DFT results

## BaTeS3 (Pnma)
r²SCAN+rVV10 results
volumetric mass density: 4.25 g/cm3
decomposition energy ΔEd (compound minus competing phases): -32 meV per atom
atomization energy per atom: 3.86 eV/atom

## Co3Zr2Ge4 (Cmce, orthorhombic)
r2SCAN meta-GGA results
computed band gap: 0.00 eV

## monoclinic Cu2SiS3, substitutional antimony impurity at the silicon site
the study of a defect (r²SCAN, along one configuration coordinate) results
defect emission linewidth (FWHM) at T = 300 K: 0.30 eV
Huang-Rhys factor of the defect: 7.8

## InAg2BSe4 (I-4, tetragonal)
HSE06 hybrid DFT results
computed direct gap Eg^dir: 1.65 eV
computed band gap including spin-orbit coupling: 1.51 eV
volumetric mass density: 5.80 g/cm3
decomposition energy ΔEd (compound minus competing phases): 30 meV per atom

## CaLaN4 (C2)
r²SCAN, for its lowest face results
surface energy: 0.66 J/m^2
Φ: 1.90 eV

## Bi2Pt2Sr (P21/m, monoclinic)
r2SCAN meta-GGA results
V/N: 25.6 Å3/atom

## MgCu2SiSe4 (Pmn21, orthorhombic)
a search for surface states (r²SCAN) results
computed extent of unoccupied surface states into the band gap: 0.00 eV
computed extension of filled surface states into the gap from the valence band edge: 0.00 eV
computed energy range of the band gap covered by surface states: 0.00 eV

## Mg4Se3S (R3m, rhombohedral)
r²SCAN+rVV10 results
depth of the hole polaron level: 0.57 eV
energy gain upon hole self-trapping: 0.16 eV

## Bi2GeS4 (R-3m, rhombohedral), nitrogen in an interstitial position
the study of a defect (r²SCAN+rVV10, against HSE06's band edges) results
defect formation energy E_f (EF at midgap, most favorable chemical potentials): 2.37 eV
interstitial formation energy at mid-gap (elemental reference): 1.34 eV

## (110) Ga3Fe5Ge2 surface (Cmcm, orthorhombic)
r2SCAN meta-GGA results
E_surf: 1.51 J/m^2

## Ti2Ga2O7 (P21/c, monoclinic)
r2SCAN meta-GGA results
volumetric mass density: 4.18 g/cm3
decomposition energy ΔEd (compound minus competing phases): 96 meV per atom
atomization energy per atom: 5.82 eV/atom

## orthorhombic GeS, start: r²SCAN
GW (G₀W₀@r²SCAN) results
computed band gap: 1.66 eV
observed: band gap = 1.69 eV (orthorhombic layered, 80 K, optical absorption)

## Heusler SnMnNi2
r2SCAN meta-GGA results
largest atom-resolved magnetic moment: 3.85 μ_B
saturation magnetization: 0.95 T
spin polarization ratio at the Fermi energy (absolute value): 23 %
energy advantage of parallel spin alignment over the best alternative arrangement: 83 meV per magnetic atom
observed: saturation magnetisation = 0.754 T (full Heusler, approximate value)

## HfZrC2 (R-3m), (10-14) surface
r2SCAN meta-GGA results
E_surf: 1.78 J/m^2

## Ga2SeO6 (P42/mnm, tetragonal)
HSE06 hybrid DFT results
computed band gap: 2.42 eV

## (001) Sn2AgNa2 surface (I41/amd, tetragonal)
the study of adsorption in HSE06 (starting from r²SCAN+rVV10's structures) results
COOH adsorption energy (HSE06): -0.37 eV